Calculated properties

| compound | symmetry | system | theory | remark | result | measured |
|---|---|---|---|---|---|---|
| Hf<sub>2</sub>ZrNbN<sub>4</sub> | Cmmm | point defect Va<sub>Nb</sub><sup>0</sup>, 32-atom simulation cell | DFT-r2SCAN | - | near-Fermi-level density of states (DOS, window half-width ≈ 0.4 eV) 0.282 states/eV per atom | - |
| ordered ZrGe<sub>0.5</sub>Si<sub>1.5</sub> | C2/m | - | DFT (LDA) | - | near-Fermi-level density of states (DOS, window half-width ≈ 0.4 eV) 0.263 states/eV per atom | - |
| LiPd7 | Fm-3m | neutral Pd vacancy (next to 2 Li and 10 Pd), 32-atom cell | WC | doubtful | near-Fermi-level density of states (DOS, window half-width ≈ 0.4 eV) 1.150 states/eV per atom | - |
| Si<sub>9</sub>C | R3m | point defect Va<sub>Si</sub><sup>0</sup> (site 6 of 9), 40-atom simulation cell | DFT-PBEsol | - | near-Fermi-level density of states (DOS, window half-width ≈ 0.4 eV) 0.168 states/eV per atom | - |
| WCrGe<sub>2</sub>Si<sub>2</sub> | Amm2 | point defect Ga<sub>Si</sub> (next to 3 Cr, 5 Ge and 2 W), 1 out of 12 | DFT-PBE | - | near-Fermi-level density of states (DOS, window half-width ≈ 0.4 eV) 0.273 states/eV per atom | - |
| MAX-phase Ti<sub>2</sub>CGe | - | point defect Va<sub>C</sub><sup>0</sup>, 32-atom simulation cell | DFT-PBEsol | - | near-Fermi-level density of states (DOS, window half-width ≈ 0.4 eV) 0.482 states/eV per atom | - |
| TiPtSe<sub>4</sub> | P-3m1 | point defect Va<sub>Ti</sub><sup>0</sup>, 36-atom simulation cell | PBE+D3(BJ) | - | near-Fermi-level density of states (DOS, window half-width ≈ 0.4 eV) 0.404 states/eV per atom | - |
| LuAl<sub>3</sub> | P6<sub>3</sub>/mmc | point defect Pb<sub>Al</sub>, 1 out of 18 | DFT-r2SCAN | - | near-Fermi-level density of states (DOS, window half-width ≈ 0.4 eV) 0.306 states/eV per atom | - |
| GeSi<sub>3</sub>C<sub>3</sub>Sn | P3m1 | point defect Sb<sub>Ge</sub>, 1 out of 4 | DFT-PBE | - | near-Fermi-level density of states (DOS, window half-width ≈ 0.4 eV) 0.189 states/eV per atom | - |
| ordered TiGa<sub>0.25</sub>Al<sub>0.75</sub> | Pmmm | - | AM05 | - | near-Fermi-level density of states (DOS, window half-width ≈ 0.4 eV) 0.872 states/eV per atom | - |
| La3Sn7 | Cmmm | - | DFT-PBEsol | - | near-Fermi-level density of states (DOS, window half-width ≈ 0.4 eV) 0.543 states/eV per atom | - |
| NbMoS2Se2 | - | sheet | GFN1-xTB (tight binding) | - | near-Fermi-level density of states (DOS, window half-width ≈ 0.4 eV) 0.600 states/eV per atom | - |
| Si3C2Ge | Pmm2 | neutral C vacancy (site 2 of 3), 24-atom cell | DFT-PBE | - | near-Fermi-level density of states (DOS, window half-width ≈ 0.4 eV) 0.175 states/eV per atom | - |
| PtGeSb<sub>2</sub>Te<sub>5</sub> | P3m1 | - | DFT-r2SCAN | doubtful: the k-mesh, or the interpolation on it, may be too coarse | near-Fermi-level density of states (DOS, window half-width ≈ 0.4 eV) 0.542 states/eV per atom | - |
| TaTi<sub>3</sub>Si<sub>4</sub> | Pmmm | point defect W<sub>Ta</sub>, 1 out of 4 | DFT-PBE | - | near-Fermi-level density of states (DOS, window half-width ≈ 0.4 eV) 0.611 states/eV per atom | - |
| BaMn<sub>2</sub>P<sub>2</sub> | I4/mmm | - | DFT-r2SCAN | - | near-Fermi-level density of states (DOS, window half-width ≈ 0.4 eV) 0.549 states/eV per atom; electron spin polarization in an energy window around E<sub>F</sub> -25.10 %; largest on-site spin moment 1.784 μ_B | BaMn2P2 (ThCr2Si2-type tetragonal, I4/mmm): ordered moment = 4.2 μB (powder, for Mn, neutron diffraction) |
| Zr2Ta5C7 | C2/m | neutral Zr vacancy, 28-atom cell | DFT-r2SCAN | - | near-Fermi-level density of states (DOS, window half-width ≈ 0.4 eV) 0.223 states/eV per atom | - |
| Pt2Pd2GeSi | Pmmm | neutral Pt-on-Si antisite, 24-atom cell | DFT-r2SCAN | - | near-Fermi-level density of states (DOS, window half-width ≈ 0.4 eV) 0.371 states/eV per atom | - |
| gray antimony (Sb) | - | ε<sub>biaxial</sub> = -1%, strain plane (0001) | DFT-PBEsol | doubtful | near-Fermi-level density of states (DOS, window half-width ≈ 0.4 eV) 0.219 states/eV per atom | - |
| HfZrTiN<sub>3</sub> | P3m1 | point defect Sn<sub>Hf</sub>, 1 out of 4 | DFT (LDA) | - | near-Fermi-level density of states (DOS, window half-width ≈ 0.4 eV) 0.358 states/eV per atom | - |
| theta-TaN | P-6m2 | - | AM05 | - | near-Fermi-level density of states (DOS, window half-width ≈ 0.4 eV) 0.059 states/eV per atom | - |
| ε-Ag3Sn | Pmmn | Zn substituting for Ag (site 2 of 2), 1 in 24 | DFT-r2SCAN | - | near-Fermi-level density of states (DOS, window half-width ≈ 0.4 eV) 0.273 states/eV per atom | - |
| HfZrSe<sub>3</sub>Te | P3m1 | point defect Sb<sub>Te</sub>, 1 out of 4 | DFT (LDA) | - | near-Fermi-level density of states (DOS, window half-width ≈ 0.4 eV) 0.252 states/eV per atom | - |
| ordered Ge<sub>0.875</sub>Si<sub>0.125</sub> | R3 | point defect B<sub>Si</sub>, 1 out of 4 | GFN1-xTB (tight binding) | - | near-Fermi-level density of states (DOS, window half-width ≈ 0.4 eV) 0.184 states/eV per atom | - |